DFT-r2SCAN predicts that pyrite-type SiO2 in Pa-3 has a static dielectric constant of 14. Experiment gives SiO2 (amorphous, fused quartz) a static permittivity of 3.9 (at 1 MHz). DFT-HSE06 gives Cl2 I1 Rb1 in P6$_3$/mmc, No. 194 a volume of 48 Å³/atom. HISS gives C1 Ge3 in R$\bar{3}$m, No. 166 a theoretical band gap of 0.0 eV. LC-ωPBE predicts that Ba1 C1 N2 in R$\bar{3}$m, No. 166 (+1% equibiaxial strain in (0001)) has a theoretical smallest direct gap of 10.30 eV. DFT-r2SCAN predicts that PtPb3SeTe3 in R3m has a formation energy of -0.4 eV/atom. DFT-PBEsol gives Al5 Mo1 Ti2 in I4/mmm, No. 139 (remark: without LO-TO splitting) a highest zone-center phonon of 346 cm-1. GFN1-xTB (tight binding) predicts that In5NP4 in R3m (-3% uniaxial strain along [0001]) has an energy relative to the unstrained cell of 5.889 meV/atom and a uniaxial stress, positive in tension of -2.529 GPa. DFT (LDA) gives Cu2 Mn1 Se4 Si1 in I$\bar{4}$2m, No. 121 a lowest optical phonon at the zone centre (negative if imaginary) of 54.48 cm⁻¹. DFT-HSE06 predicts that Zn3IrSn8 in Pm-3m has a volume of 24 Å³/atom. HISS predicts that Mo1 Si2 Zr1 in P2$_1$/m, No. 11 has a theoretical band gap of 0.0 eV. DFT-r2SCAN predicts that Ta4NiIr7 in C2/m has a density of states within about 0.4 eV of the Fermi level of 0.538 states/eV per atom, a highest zone-centre vibration of the computed cell of 208.2 cm⁻¹ and an energy of mixing from TaIr2 and TaNi2 in the Cmmm structure of -12.07 meV/atom. HISS predicts that Ag1 Au1 Sr2 in P4/mmm, No. 123 has an elastic constant C13 of 19.38 GPa, an elastic constant C33 of 46.61 GPa, an elastic constant C44 of 14.69 GPa, a Poisson's ratio (Hill average) of 0.280, a longitudinal speed of sound in a polycrystal of 2.765 km/s and a transverse speed of sound in a polycrystal of 1.527 km/s. DFT-HSE06 gives double perovskite Ba2CdWO6 in Fm-3m a theoretical smallest direct gap of 4.800 eV. DFT-HSE06 predicts that Cd1 S2 Te2 Zn3 in Pm, No. 6 has a theoretical band gap of 1.3 eV. DFT-r2SCAN gives Cu6 Ir1 Rh1 in P4/mmm, No. 123 a resistivity from phonons at 300 K (in the basal plane) of 11.90 μΩ cm, a resistivity from phonons at 300 K (along c) of 12.34 μΩ cm, an electron-phonon coupling constant λ of 0.243 and an electrons' mean free path at 300 K of 8.344 nm. DFT (LDA) predicts that Ag1 Ba1 Sr1 Zn1 in F$\bar{4}$3m, No. 216 has a formation energy of -0.2 eV/atom. DFT-PBEsol gives TiRu2In in Fm-3m a volume of 15 Å³/atom. DFT-PBEsol gives YScAsTe in R3m a bulk modulus of 77 GPa. rVV10 predicts that dehydroxylated pyrophyllite (Al2Si4O11) in P-1 (+0.75% biaxial strain in the (001) plane) (remark: without LO-TO splitting) has a highest zone-center phonon of 1069 cm-1. DFT (LDA) gives B2 N1 Rh2 Sr1 in I4/mmm, No. 139 a formation energy of -0.9 eV/atom. SevenNet-0 (machine-learned potential) predicts that Al2 Mo5 Rh1 in P$\bar{4}$m2, No. 115 has an elastic constant C44 of 49.64 GPa, a Poisson's ratio (Hill average) of 0.355, a longitudinal speed of sound in a polycrystal of 6.242 km/s, a transverse speed of sound in a polycrystal of 2.956 km/s and an elastic Debye temperature of 399.2 K. PBEsol+D3(BJ) predicts that Ba1 La2 O5 Zn1 in I4/mcm, No. 140 has a theoretical band gap of 3.1 eV. In the lab, it shows an optical gap of 4.7 eV (roughly, from a Tauc plot for an indirect gap, at an unstated temperature, by diffuse reflectance, on a powder). DFT-PBEsol predicts that Co1 Fe1 Si1 Ti1 in F$\bar{4}$3m, No. 216 (+1.5% biaxial (001) strain at constant perpendicular cell length) has a magnetic moment of 0.2 μB/atom. When unstrained Co1 Fe1 Si1 Ti1 (F-43m) is measured, the saturation moment per atom is 0.3108 μB (magnetometry). PET-MAD-S 1.6 (machine-learned potential) gives Al3 Ga1 N4 in R$\bar{3}$m, No. 166 (-1% equibiaxial strain in (0001)) a volume of 8 Å³/atom. mTASK gives galena (PbS) in Fm$\bar{3}$m, No. 225 a theoretical smallest direct gap of 1.453 eV. As measured, PbS (Fm-3m) has a smallest direct gap of 0.41 eV (rocksalt, 300 K). DFT-r2SCAN predicts that Cd1 Mg1 Se2 in Pmc2$_1$, No. 26 has a lowest optical phonon at the zone centre (negative if imaginary) of 36.44 cm⁻¹, a mean lattice thermal conductivity at 300 K of 6.353 W/(m K) and a mean lattice thermal conductivity at 300 K with a single isotope of each element of 6.569 W/(m K). DFT (LDA) predicts that Al1 As4 Ga2 In1 in Cm, No. 8 (remark: doubtful: it includes the strain energy of another functional's geometry) has an energy of mixing from InAl3As4 and InGa3As4 in the Cm structure of 1.730 meV/atom. DFT-HSE06 gives Au1 Pd1 Sn1 in Imm2, No. 44 (remark: doubtful: it relaxed to a cell whose proportions differ from the given one's by over 8%) a volume of 20 Å³/atom. GW (G0W0@HSE06) predicts that GaNbO4 in I-4 (-1% uniaxial strain along [110]) has a theoretical band gap of 7.6 eV. DFT-r2SCAN predicts that CdZn4SeTe4 in R3m has a formation energy of -0.6 eV/atom. DFT-PBEsol predicts that C5 Nb4 Si1 W2 in P3m1, No. 156 has a resistivity at 300 K of 59 μΩ cm. EV93 gives Ge3 Mo1 Si1 W1 in Amm2, No. 38 a theoretical band gap of 0.0 eV.